PBEsol predicts that a tin-for-magnesium substitution (Sn_Mg) in Ca4MgIn3 (space group R-3m, rhombohedral) (1 out of 4) has an energy of substitution of -0.99 eV.
LDA gives Zr5Sb3As (space group P63/mcm, hexagonal) a density of states within about 0.4 eV of the Fermi energy of 0.571 states/eV per atom.
vdW-DF2 gives In substituting for Mg (site 3 of 3) in Mg5Hf3 (space group P4/mmm) (1 in 20) a density of states within about 0.4 eV of the Fermi energy of 0.728 states/eV per atom.
HSE06@PBE predicts that the (110) facet of Rb2SiF6 (rubidium hexafluorosilicate) (space group Fm-3m, cubic) (8.9 Å thick layer) has an IP of 9.86 eV.
vdW-DF2 predicts that the (10-10) Y3Ni2AuIn3 surface (space group P-62m, hexagonal) (13.0 Å thick layer) (remark: doubtful) has a density of states within about 0.2 eV of the Fermi energy of 0.799 states/eV per atom.
r2SCAN gives ordered Ta0.25Nb0.75P2 (space group P1, triclinic) a mean Ta–neighbor distance (11 nearest neighbors) of 2.759 Å.
DD-r2SCANH predicts that a neutral magnesium vacancy (V_Mg) (site 2 of 2) in Mg2CdO3 (space group Cc, monoclinic) (calculated in a cell of 36 atoms) (remark: doubtful) has a calculated maximum bandgap in the neighbourhood of the Fermi energy of 1.665 eV.
Measurements on PbO (P4/nmm) find a volume of 19.64 Å³/atom (diffraction). HSE06 predicts that PbO (space group P212121) has a cell volume per atom of 20.7 Å³/atom.
PBEsol gives the (100) TaNb6Mo2 surface (space group C2/m, monoclinic) (14.6 Å thick layer) a calculated E_gap of 0.00 eV.
PBEsol predicts that the (100) Sn2Ge3SeTe4 surface (space group Imm2, orthorhombic) (8.4 Å thick layer) has a surface formation energy of 0.27 J/m2.
r2SCAN predicts that VAgAl2 (space group P4/mmm) has a cell volume per atom of 15.1 Å³/atom.
r2SCAN gives a lead-for-aluminum substitution (Pb_Al) (site 1 of 2) in GaAl4N2P3 (space group I-4m2, tetragonal) (1 out of 20) a length of lattice vector a of 3.595 Å, a cell parameter along the c axis of 24.90 Å, an average nearest-neighbor distance at the 2-coordinate dopant site of 2.465 Å and a volumetric strain based on volume per atom of 2.091 %.